* VRuCoPt (space group No. 47): MACE-MPA-0 (machine-learned potential) formation energy -0.29 eV per atom
* TaCo2Al (space group Fm-3m): DFT (LDA) (remark: doubtful) formation energy -0.50 eV per atom
* Zn₂Cd₂SeTe₃ (space group No. 160), m/n superlattice, m = 2, n = 2: HLE17 effective mass of electrons 0.14 m_e
* NaLaNiCuAs₂ (space group No. 156), m/n superlattice, m = 1, n = 1: SevenNet-l3i5 (machine-learned potential) V/N 20.2 Å^3/atom
* ZrTl₃Cd₃ (space group No. 160), m/n superlattice, m = 2, n = 2: DFT-HSE06 V/N 25.6 Å^3/atom
* Hf2Ru2SiGe (space group P-6m2), 1 + 1 superlattice: DFT-PBEsol K_0 195 GPa
* Mn2Co2SiGe (space group P-3m1), 2 + 2 superlattice: DFT-r2SCAN (remark: doubtful) orbital moment of the most magnetic element 0.005 μ_B
* LaFeO₃ (lanthanum ferrite) (space group No. 221): DFT (LDA) density of states within about 0.4 eV of the Fermi energy 0.514 states/eV per atom, spin polarization ratio near the Fermi energy -66.78 %, highest spin magnetic moment among all atomic sites 2.102 μ_B; vs measured: LaFeO3 (orthorhombic perovskite, Pnma): ordered moment = 4.6 μB (for Fe)
* rock-salt ZnO (space group Fm-3m): DFT-PBEsol theoretical energy band gap 0.90 eV; vs measured: ZnO (hexagonal): band gap = 3.44 eV (direct, at low temperature)
* Ca₂LiCdGa₆ (space group No. 115), m/n superlattice, m = 1, n = 1: DFT-r2SCAN formation energy -0.43 eV per atom
* LaYAl2O6 (space group P4/mmm), 1 + 1 superlattice: SevenNet-l3i5 (machine-learned potential) K_0 198 GPa
* In₂SeSH₂ (space group No. 1), m/n superlattice, m = 1, n = 1: HSE06+D3 effective mass of electrons 0.29 m_e
* LaFI₂, two-dimensional (2D) nanosheet, two monolayers in the same orientation, iodine above lanthanum: DFT (LDA) E_vac − E_VBM 6.68 eV
* VZnAlGa (space group No. 25), m/n superlattice, m = 2, n = 2: DFT-PBEsol V/N 14.1 Å^3/atom
* YSiGe (space group No. 13), m/n superlattice, m = 2, n = 2: DFT-r2SCAN theoretical density 5.140 g/cm³, average nearest-neighbour interatomic distance 2.612 Å, a-axis length 5.594 Å, unit-cell parameter b 5.591 Å, c-axis lattice parameter 8.302 Å, β (conventional cell) 109.3 degrees
* TlRbLi2Te2 (space group P4mm): DFT-HSE06 theoretical energy band gap 2.08 eV
* Sc3InS6 (space group R3): DFT-r2SCAN effective mass of electrons 0.77 m_e
* Hf₂TiN (space group No. 65): DFT (LDA) density of states within about 0.4 eV of the Fermi energy 0.590 states/eV per atom
* Fe₆AlGa (space group No. 59), m/n superlattice, m = 2, n = 2: r2SCAN+SOC density of states within about 0.4 eV of the Fermi energy 0.751 states/eV per atom, highest spin magnetic moment among all atomic sites 2.515 μ_B, maximum on-site orbital magnetic moment (absolute value) 0.072 μ_B
* MnPtSe₂S₂ (space group No. 11), m/n superlattice, m = 2, n = 2: rev-vdW-DF2 net spin moment 0.46 μB/atom
* BiNbO₄ (bismuth niobate) (space group No. 36): M06 median energy of optical excitations 8.021 eV
* LuCuSi (space group No. 194): DFT (LDA) density of states within about 0.4 eV of the Fermi energy 0.415 states/eV per atom
* TiTaV₂Ge₂ (space group No. 99): DFT-r2SCAN density of states within about 0.4 eV of the Fermi energy 0.470 states/eV per atom
* TiCo (space group Pm-3m): MS-PBEl V/N 13.4 Å^3/atom
* YSeS (space group No. 59), m/n superlattice, m = 2, n = 2: DFT-PBEsol V/N 23.2 Å^3/atom
* BaCdSb₂ (space group No. 129): mBJ theoretical energy band gap 0.00 eV
* MgNbFeCo (space group No. 129), m/n superlattice, m = 1, n = 1: PBEsol+DMFT largest long-lived d-shell local moment in the paramagnetic state 0.161 μ_B, instantaneous d-shell moment (maximum over sites) 1.742 μ_B, QP mass enhancement 1.425
* SrCuGaN (space group No. 129): DFT-r2SCAN V/N 17.2 Å^3/atom
* MgAl2Se2S2 (space group P-4), 2 + 2 superlattice: v2-sregTM effective mass of electrons 0.51 m_e
* Hf₂TaWSi₂ (space group No. 31), m/n superlattice, m = 2, n = 2: r2SCAN+rVV10 V/N 16.8 Å^3/atom
* MgHgCd2Se4 (space group I-4), 1 + 1 superlattice: BLYP harmonic average of the effective mass of holes over crystal directions 0.178 m_e
* Mg₂SnSiN₄ (space group No. 8), m/n superlattice, m = 1, n = 1: DSH theoretical energy band gap 3.18 eV